DFT results

PBEsol gives Cd$_2$GeO$_6$Sn in R3 a computed minimum direct band gap of 0.529 eV.

HSE06@PBE predicts that S$_5$Se$_3$Zn$_8$ in P3m1 (+2% uniaxial strain along [1-100], other dimensions held) has a computed minimum direct band gap of 2.391 eV.

LDA predicts that Li$_2$MoO$_6$Zr in R3 has a computed minimum direct band gap of 2.686 eV.

Measurements on N4Si3 (P31c) find an optical gap of 5.6 eV (powder, diffuse reflectance edge). r2SCAN gives α-N$_4$Si$_3$ a computed minimum direct band gap of 5.334 eV.

HSE06@PBE predicts that Al$_2$AsP in R3m (+1.2% biaxial strain in the (0001) plane) has a computed minimum direct band gap of 2.834 eV.

In the lab, unstrained SnS2 (P-3m1) shows a smallest direct gap of 2.88 eV (optical measurement). HSE06@PBE predicts that SnS2 in I-42d (-1.2% biaxial strain in the (001) plane) has a computed minimum direct band gap of 2.832 eV.

HSE06 predicts that Ba$_2$O$_6$PbSn in Fm$\bar{3}$m (on the lattice of Ba2TiSnO6) has a computed minimum direct band gap of 1.643 eV.

r2SCAN gives thortveitite-type In$_2$O$_7$Si$_2$ a computed minimum direct band gap of 3.314 eV.

PBEsol predicts that C$_2$HfSi in P3m1 has a computed minimum direct band gap of 0.882 eV.

GW (G0W0 from PBE) gives Al4AsP3 in P-43m a computed minimum direct band gap of 1.962 eV.

r2SCAN gives Br$_2$OSr$_2$ in Cmmm a computed minimum direct band gap of 4.046 eV.

GLLB-SC gives AgRb$_5$Te$_3$ in P$\bar{6}$2m (at 4 GPa) a computed minimum direct band gap of 3.045 eV.

HSE06@PBE gives AlO$_2$Tl in Fd$\bar{3}$m (on the lattice of CsAlO2) a computed minimum direct band gap of 3.710 eV.

LAK gives In2Ga4PAs5 in Pm (+2.4% biaxial strain in the (001) plane) a computed minimum direct band gap of 0.488 eV.

HSE06@PBE gives SnPtS2Se2 in P3m1 a computed minimum direct band gap of 1.799 eV.

HSE06@PBE predicts that spinel MgIn2O4 in Fd-3m has a computed minimum direct band gap of 3.455 eV.

Experiment gives TiO2 (anatase, I41/amd) a smallest direct gap of 3.98 eV (experiment quoted from earlier work). PBE0 gives fluorite TiO2 in Fm-3m a computed minimum direct band gap of 4.134 eV.

r2SCAN predicts that NaMgF3 in Pnma (+0.75% biaxial strain in the (001) plane) has a computed minimum direct band gap of 7.979 eV.

In the lab, NaO3Ta (orthorhombic perovskite, Pnma) shows a band gap of 4.0 eV. HSE06@PBE predicts that tetragonal NaO$_3$Ta has a computed minimum direct band gap of 4.548 eV.

HSE06 gives GeSSe in Cc (-1% uniaxial strain along [001]) a computed minimum direct band gap of 2.904 eV.

HSE06 predicts that NaSe2NbO7 in Cmcm has a computed minimum direct band gap of 3.615 eV.

LDA+U predicts that Bi$_2$O$_6$PbTi in R3 (+2% biaxial strain in the (0001) plane) has a computed minimum direct band gap of 2.096 eV.

PBE0 predicts that Ca$_3$O$_9$SnTi$_2$ in Amm2 has a computed minimum direct band gap of 5.347 eV.

HSE06 gives B5P3As2 in R3m (-1.5% uniaxial strain along [0001]) a computed minimum direct band gap of 3.511 eV.